First-principles data

rSCAN predicts that CaF2 [Fm-3m] (+1.5% [110] uniaxial strain) has an E_strained − E_unstrained of 0.782 meV/atom and a σ (uniaxial, tension positive) of 1.598 GPa.
PET-OMAD-S+D3(BJ) (machine-learned potential) gives AlB3N4 [Imm2] (pressure: 4 GPa) an atomic volume of 8.7 Å3/atom.
PBE0@PBE gives SrPbZr2O6 [Pmm2] a computed direct band gap of 5.617 eV.
HSE06 hybrid DFT predicts that trigonal Se [P3_221] (under biaxial strain of -0.8% in the (10-10) plane) has a computed energy band gap of 1.14 eV. In experiments on unstrained Se (grey (trigonal), P3121), the band gap is 1.8 eV.
DFT-LDA predicts that TaMo3SeTe7 [P3m1] (remark: doubtful) has a near-Fermi-level density of states (DOS, window half-width ≈ 0.4 eV) of 0.286 states/eV per atom.
DFT (PBE) gives HfTiNbN3 [Imm2] a near-Fermi-level density of states (DOS, window half-width ≈ 0.2 eV) of 0.365 states/eV per atom.
WC gives CaMn4O8 [R-3m] a near-Fermi-level density of states (DOS, window half-width ≈ 0.4 eV) of 0.382 states/eV per atom, a spin polarization near the Fermi level of -98.30 % and a max. atomic spin moment ms of 2.354 μB.
MACE-MPA-0 (machine-learned potential) gives a sheet of Hf3S5Te a formation energy of -1.47 eV atom⁻¹.
DFT (PBE) gives β-Ni3Sb [Fm-3m] a near-Fermi-level density of states (DOS, window half-width ≈ 0.2 eV) of 0.681 states/eV per atom, an average Fermi velocity of 5.068 10⁵ m/s and an energy relative to the Pmmn phase of 41.03 meV/atom.
optB88-vdW predicts that Al2TeSe [R3m] has a lowest zone-center optical phonon frequency (negative if imaginary) of 61.40 1/cm.
DFT (PBEsol) predicts that AlVO4 [I4_1/a] has a D_calc of 4.005 g/cm³, an average nearest-neighbor distance of 1.754 Å, a lattice parameter along the a axis of 4.523 Å, a c of 11.51 Å and an avg. NN distance at the Al site (8 neighbors) of 2.203 Å.
r2SCAN meta-GGA gives CsLaFeTaO6 [F-43m] a max. atomic spin moment ms of 4.125 μB.
DFT (PBE) gives NbTaO4 [Cmmm] a near-Fermi-level density of states (DOS, window half-width ≈ 0.2 eV) of 0.503 states/eV per atom.
DFT (PBE) predicts that a sheet of Sb2Se2Te (+3% in-plane biaxial strain) has a lowest zone-center optical phonon frequency (negative if imaginary) of 39.30 1/cm.
vdW-DF-C09 predicts that CaCu3Ru4O12 [Im-3] (remark: doubtful) has an atomic volume of 10.1 Å3/atom. When it is measured, the volume is 10.25 Å³/atom (diffraction).
DFT (PBE) predicts that a sheet of CdBr2 has a computed energy band gap of 3.24 eV.
DFT (PBE) gives TiSiO4 [P2] (under biaxial strain of +3% in the (010) plane) a lattice parameter along the a axis of 6.102 Å, a cell length b of 5.282 Å, a c of 9.664 Å, a D_calc of 2.239 g/cm³, an average nearest-neighbor distance of 1.690 Å and a minimum first-shell coordination distance d_min of Si of 1.638 Å.
GW (G₀W₀@PBE) gives GaP [R-3m] a computed direct band gap of 1.868 eV. In experiments on GaP (F-43m), the smallest direct gap is 2.78 eV (298 K, at zone centre).
PET-MAD-S 1.6 (machine-learned potential) gives Ag4AsBr [R-3m] a formation energy of 0.02 eV atom⁻¹.
DFT (PBEsol) predicts that SnGe5 [Imm2] (+1.6% biaxial strain in the (100) plane) has a near-Fermi-level density of states (DOS, window half-width ≈ 0.2 eV) of 0.050 states/eV per atom, an E_strained − E_unstrained of 5.015 meV/atom and an average in-plane normal stress (+ tensile, − compressive) of 2.045 GPa.
SevenNet-l3i5 (machine-learned potential) predicts that YZrPt4 [F-43m] (pressure: 5 GPa) has an atomic volume of 18.0 Å3/atom.
GW (G₀W₀@PBE) predicts that WSeTe [P-3m1] (+2% biaxial strain parallel to (0001), zero out-of-plane strain) has a computed energy band gap of 0.92 eV.
DFT (PBE) gives Ta3AlC2 MAX phase (under biaxial strain of -2% in the (0001) plane) a lattice parameter along the a axis of 3.039 Å, a c of 19.53 Å, a D_calc of 12.63 g/cm³, an average nearest-neighbor distance of 2.296 Å, a minimum first-shell coordination distance d_min of Ta of 2.177 Å and a longest Ta bond length in the first coordination shell of 2.203 Å. Experiment gives unstrained Ta3AlC2 (P63/mmc) a = 3.09, c = 19.135 Å (293 K, diffraction) and a density of 12.2 g/cm³ (theoretical density from lattice parameters).
DFT (PBEsol) gives NaHF2 [R-3m] (-3.6% uniaxial strain along [0001], other dimensions held) a static dielectric constant κ of 3.9.